Calculated properties

DFT-PBEsol gives chalcopyrite zinc germanium arsenide [#122] (biaxial ε∥ = +3.6%, (001) plane) a cell volume per atom of 23.1 Å^3/atom. When unstrained ZnGeAs2 (I-42d) is measured, the volume is 22.40 Å³/atom (diffraction).
DFT-PBEsol predicts that ordered Sn₀.₁₂₅Si₀.₈₇₅ [#38] has a cell volume per atom of 21.6 Å^3/atom.
PET-OMAD-S (machine-learned potential) gives Na3SeH [Pm-3m] a cell volume per atom of 18.2 Å^3/atom.
DFT-PBEsol predicts that Nb₂BiKO₆ [#99] has a cell volume per atom of 13.2 Å^3/atom.
DFT-PBEsol gives RuLaBa₂O₆ [#148] (uniaxially strained by +1% along [0001]) (remark: not the ground state) a cell volume per atom of 15.4 Å^3/atom. When unstrained RuLaBa2O6 (P-1) is measured, the volume is 15.59 Å³/atom (diffraction).
r2SCAN+SOC predicts that Hg4STe3 [Cm] has a cell volume per atom of 32.6 Å^3/atom.
DFT-PBEsol predicts that Co₄IrSc [#216] has a cell volume per atom of 12.3 Å^3/atom.
DFT-HSE06 gives Pt₃Se₂S₆ [#1] a cell volume per atom of 18.4 Å^3/atom.
MACE-MPA-0 (machine-learned potential) gives ZnFe₃ [#187] a cell volume per atom of 12.1 Å^3/atom.
DFT-PBEsol gives GaInZnTe₂S₂ [#1] a cell volume per atom of 26.3 Å^3/atom.
PET-OMAD-S (machine-learned potential) gives Cu2SnS3 [Imm2] a cell volume per atom of 19.5 Å^3/atom. In the lab, Cu2SnS3 (Cc) shows a volume of 20.06 Å³/atom (293 K, diffraction).
WC gives ordered Ga₀.₂₅In₀.₇₅As₀.₇₅Sb₀.₂₅ [#8] a cell volume per atom of 28.8 Å^3/atom.
DFT (LDA) predicts that CeFeGe3 [I4mm] (at 7.5 GPa) has a cell volume per atom of 16.3 Å^3/atom.
DFT (LDA) predicts that FeB-type zirconium monosilicide has a cell volume per atom of 16.9 Å^3/atom. Experiment gives it a volume of 17.41 Å³/atom (diffraction).
DFT-PBEsol gives ordered KBr₀.₅I₀.₅ [#166] a cell volume per atom of 38.6 Å^3/atom.
DFT-r2SCAN predicts that copper gallium sulfide [#9] has a cell volume per atom of 18.6 Å^3/atom. Experimentally, CuGaS2 (I-42d) has a volume of 18.72 Å³/atom (diffraction).